Calculated properties

Formula & Symmetry & Case & Functional & Result & experiment \\
\hline
RaCr$_{2}$Bi$_{2}$ & No. 139 & (110) in-plane biaxial strain of -1% & DFT-PBEsol & unit cell dimension a 4.719 Å; cell parameter along the c axis 12.50 Å; D$_{calc}$ 8.924 g/cm³; average nearest-neighbor distance 2.951 Å; shortest Bi–X distance (X in the first shell) 2.762 Å; maximum distance from Bi to its first-shell neighbors 2.762 Å & - \\
BNH$_{5}$Br & No. 36 & - & HSE06+D3 & unit cell dimension a 6.831 Å; b 6.177 Å; cell parameter along the c axis 8.345 Å; D$_{calc}$ 2.071 g/cm³; average nearest-neighbor distance 1.220 Å & - \\
GeSe$_{2}$ & No. 122 & - & DFT-HSE06 & unit cell dimension a 6.011 Å; cell parameter along the c axis 9.521 Å; D$_{calc}$ 4.452 g/cm³; average nearest-neighbor distance 2.369 Å; shortest Ge–X distance (X in the first shell) 2.369 Å; maximum distance from Ge to its first-shell neighbors 2.369 Å & a = 5.731, c = 9.691 Å (powder X-ray diffraction); GeSe2 (amorphous): density 4.22 g/cm³ \\
Pb$_{4}$Ga$_{4}$GeS$_{12}$ & No. 114 & (001) in-plane biaxial strain of +1.2% & DFT-HSE06 & unit cell dimension a 12.99 Å; cell parameter along the c axis 6.211 Å; D$_{calc}$ 4.956 g/cm³; average nearest-neighbor distance 2.369 Å; shortest Pb–X distance (X in the first shell) 2.790 Å; maximum distance from Pb to its first-shell neighbors 3.654 Å & unstrained Pb4Ga4GeS12 (tetragonal, P-421c): a = 12.673, c = 6.128 Å, density 5.281 g/cm³ (calculated from X-ray cell) \\